Calculated properties

* LaFrO2 in P4/nmm: HSE06 calculated band gap 3.77 eV
* ZrCaF6 in P42/m: an optimally tuned hybrid (PBE-based) SR exact-exchange weight from optimal tuning 42.6 %, spread of the WF selected for tuning 0.59 Å²
* MoO3 in Pm-3m: HSE06 calculated min. direct gap 1.94 eV [experimental value: MoO3 (orthorhombic alpha-MoO3, Pnma): smallest direct gap = 3.2 eV (nanostructure, diffuse reflectance spectroscopy)]
* CoCuO2 delafossite, temperature: 300: Boltzmann equation in PET-MAD, on a structure that the potential relaxed and DFT didn't proportion of lattice thermal conductivity due to interband phonon tunnelling at room temperature (Boltzmann transport, machine-learned interatomic potential) 0.0 %, proportion of heat-carrying phonon scattering due to 4-phonon interactions at room temperature (Peierls-Boltzmann equation, machine-learning force field) 11 %, Λ50 at room temperature (phonon BTE, MLIP) 146.6 nm
* NaCs2Sb in P63/mmc: r2SCAN calculated band gap 0.85 eV
* NaLi5As2 in R-3m: r2SCAN electronic part of the relative permittivity (εel) 7.08, lowest optical phonon frequency ω_opt(Γ) 102 1/cm, highest zone-centre phonon wavenumber with the longitudinal-optical (LO) correction 448 1/cm, average polar-mode frequency ⟨ω⟩ 144 1/cm
* α-quartz BeF2: HSE06, on the structure from r2SCAN+rVV10, of the electrons alone, at long wavelengths refractive index from the HSE06 hybrid functional 1.343, birefringence at the HSE06 level 0.003 [experimental value: BeF2 (amorphous): refractive index = 1.275 (at 589 nm)]
* In2TlCa7N2 in Cmmm: r2SCAN+rVV10 calculated band gap 0.00 eV
* NbIr in P4/mmm: r2SCAN net magnetic moment μ 0.00 μ_B/atom
* TaLiNa2S4 in I-42m: r2SCAN (remark: without LO-TO splitting) highest phonon wavenumber at q = 0 (without LO–TO splitting) 433 1/cm
* Na3NbO4 in Pmn21: r2SCAN (remark: without LO-TO splitting) highest phonon wavenumber at q = 0 (without LO–TO splitting) 818 1/cm
* PdSrN in P42/mmc: PBEsol atomic volume 18.2 Å3/atom